Computed values

1. Cr₄GaAgS₈ [F-43m]: r²SCAN mean-field transition temperature TMF 251 K, Curie-Weiss temperature θCW 214 K, magnon bandwidth W 61 meV, maximum magnon velocity 2.4 km s⁻¹
2. CH₃N₄NaO₂ [P2₁/c]: HSE theoretical minimum direct band gap 5.28 eV, theoretical Eg (with SOC) 5.28 eV
3. Ga₃ZrSc [Cmcm]: r²SCAN Sc 3d partial density of states at the Fermi level per eV per Sc atom 0.70, Zr 4d partial density of states at the Fermi level per eV per Zr atom 0.87, Ga 4s partial density of states at the Fermi level per eV per Ga atom 0.015, Ga 4p partial density of states at the Fermi level per eV per Ga atom 0.18
4. In₄Zn₂Sc₃ [C2/m]: r²SCAN resistivity–mean free path product along the worst axis 19.5 ×10⁻¹⁶ Ω m²
5. vanadium monoboride [Pnma]: r²SCAN ε2 at 0.5 eV excluding the intraband (Drude) term 57, ε2 at 0.75 eV excluding the intraband (Drude) term 51, ε2 at 1 eV excluding the intraband (Drude) term 42, ε2 at 1.25 eV excluding the intraband (Drude) term 34, ε2 at 1.5 eV excluding the intraband (Drude) term 29, ε2 at 2 eV excluding the intraband (Drude) term 22
6. Na₃Ce₂C₄O₁₂F [P6₃/mmc]: HSE theoretical bandgap energy 4.62 eV
7. RuTcHf₂ [Fm-3m]: r²SCAN mean Bader effective charge QB of Hf 1.46 e, mean Bader effective charge QB of Tc -1.32 e, mean Bader effective charge QB of Ru -1.61 e
8. Pd₅Mg₄Sc [P4/mmm]: r²SCAN V/N 16.2 Å³ per atom
9. Ca2ZnAl7 [P-4m2]: r²SCAN L* 82, CIELAB a* 2, b* -5, CIELAB chroma 6
10. CuGa3As2Te2 [P-4m2]: r2SCAN+rVV10 Cu 3d PDOS per atom integrated over occupied states 9.8, occupied Cu 3d band center relative to the valence band maximum -2.46 eV, Ga 4s PDOS per atom integrated over occupied states 1.1, occupied Ga 4s band center relative to the valence band maximum -7.60 eV, Ga 4p PDOS per atom integrated over occupied states 1.9, As 4s PDOS per atom integrated over occupied states 1.5
11. Ru₁₀Sr₁₁O₃₃ [P-1]: r²SCAN electron mass 3° off the [111] direction 1.4 m_0, me* at 15° from b 14 m_0, electron mass 15° off the [10−1] direction 41 m_0
12. MoLaN₃ [C2/c]: r²SCAN energy separation between the two highest valence bands 0.00 eV
13. GdErH2Br4 [P-6m2]: r2SCAN+rVV10 mean Bader effective charge QB of Gd 1.90 e, mean Bader effective charge QB of Er 1.96 e, mean Bader effective charge QB of H -0.62 e, mean Bader effective charge QB of Br -0.66 e
14. Sr2Pt4ZnSn3 [P-4m2]: r²SCAN Sn 5p PDOS per atom integrated over occupied states 3.0, occupied Sn 5p band centre relative to EF -3.31 eV
15. Sc₇Sb [Fm-3m]: r²SCAN formation energy -0.21 eV/atom
16. AlAuMg [Pnma]: r²SCAN nearest-neighbour bond length d(Au–Al) 2.58 Å, nearest-neighbour bond length d(Mg–Au) 2.86 Å
17. Ni6Ga2H [Fm-3m]: r²SCAN free-carrier plasma energy without interband screening 3.38 eV, lowest volume plasmon energy Ep 17.95 eV, plasmonic quality factor −ε1/ε2 at 633 nm 0.62, percentage of solar radiation absorbed by an opaque slab 32 %, visible light transmission (VLT) through a 10 nm film 21 %, avg. Im ε_inter for λ from 800 to 2500 nm 56
18. In₆MgCa₂ [P6/mmm]: r²SCAN L* 88, CIELAB a* 1, b* 3, CIELAB chroma 3
19. CuRbH₂F₈ [C2/m]: r²SCAN ΔE_hull 54 meV/atom, cohesive energy of the solid 2.98 eV/atom, density ρ 2.99 g cm⁻³
20. Fe₄Cs₇Te₈ [Cc]: r2SCAN+rVV10 V/N 40.3 Å³ per atom; vs measured: Fe4Cs7Te8 (C2/c): volume = 40.75 Å³/atom (diffraction)
21. Au₂Th [P6/mmm]: r²SCAN single-crystal elastic constant C11 207 GPa, single-crystal elastic constant C12 135 GPa, single-crystal elastic constant C13 81.0 GPa, single-crystal elastic constant C33 119 GPa, single-crystal elastic constant C44 32.6 GPa
22. YbNaAs₂O₇ [C2]: r²SCAN As quadrupolar coupling magnitude 98.4 MHz, highest-frequency As NQR line 49.3 MHz
23. C10H10N2O4 [P21/c]: r2SCAN+rVV10 nearest-neighbour bond length d(C–H) 1.09 Å, nearest-neighbour bond length d(C–N) 1.16 Å, nearest-neighbour bond length d(C–O) 1.21 Å, nearest-neighbour C–C distance 1.36 Å
24. TaNpO₅ [C2/c]: r²SCAN hole eff. mass (c direction) 13 m_0